Task: estimate the HSE06+D3(BJ) result for VNbMgO2F8 [Cm] (uniaxial ε_[100] = +3.6%, ε⊥ = 0).
Answer: calculated lowest direct bandgap 4.801 eV, E(ε) − E(0) 3.167 meV per atom and axial stress under uniaxial loading (tensile positive) 1.860 GPa

Task: estimate the optB86b-vdW result for K3GeSe3 [C2/m] (-3.6% biaxial strain parallel to (010), zero out-of-plane strain).
Answer: calculated lowest direct bandgap 2.056 eV

Q: What does M06-SX give for CaGa2Te4 [P-42m]?
A: The calculated lowest direct bandgap is 1.538 eV.

Q: What does B3PW91 give for PdCs2H4 [P4_2/mnm]?
A: The calculated lowest direct bandgap is 4.629 eV.

Q: What does r²SCAN give for chalcopyrite silver thioaluminate (+2.4% biaxial strain parallel to (001))?
A: The calculated lowest direct bandgap is 2.510 eV.
When unstrained AgAlS2 (I-42d) is measured, the band gap is 3.13 eV (single crystal, room-temperature gap).

Q: What does rVV10 give for PbAs2Te4 [R-3m]?
A: The calculated lowest direct bandgap is 0.289 eV.

Q: What does HSE06 give for PbSnSi2O8 [C2/m] (lattice fixed to that of SnGeSi2O8)?
A: The calculated lowest direct bandgap is 4.390 eV.

Q: What does HSE06 give for LiCsTeCl6 [P312] (under 6 GPa pressure)?
A: The calculated lowest direct bandgap is 3.129 eV.

Q: What does GW (G₀W₀@HSE06) give for wolframite-type GaTaO4 [P2/c] (-1.2% biaxial strain in the (001) plane)?
A: The calculated lowest direct bandgap is 5.985 eV.

Task: estimate the HSE06 result for SnPtSeS2 [C2/m] (-2.25% biaxial strain parallel to (010), zero out-of-plane strain).
Answer: calculated lowest direct bandgap 2.026 eV

Task: estimate the r2SCANh result for Al5GaN5P [R3].
Answer: calculated lowest direct bandgap 3.369 eV

Q: What does HSE06 give for IrSbS [Pca2_1]?
A: The calculated lowest direct bandgap is 2.389 eV.

Q: What does HISS give for In2Zn2MgO6 [R3m] (+2% biaxial strain parallel to (11-20))?
A: The calculated lowest direct bandgap is 3.404 eV.

Task: estimate the TM result for ZnLiCsO2 [P3m1] (remark: doubtful: the cell isn't fully relaxed).
Answer: calculated lowest direct bandgap 1.978 eV

Task: estimate the vdW-DF2 result for SnGeSe4 [C2] (remark: doubtful: it relaxed to a cell whose proportions differ from the given one's by over 8%).
Answer: calculated lowest direct bandgap 0.650 eV

Task: estimate the HSE06 result for Sn7S5SeTe [R3m] (lattice fixed to that of Pb7S5SeTe).
Answer: calculated lowest direct bandgap 0.515 eV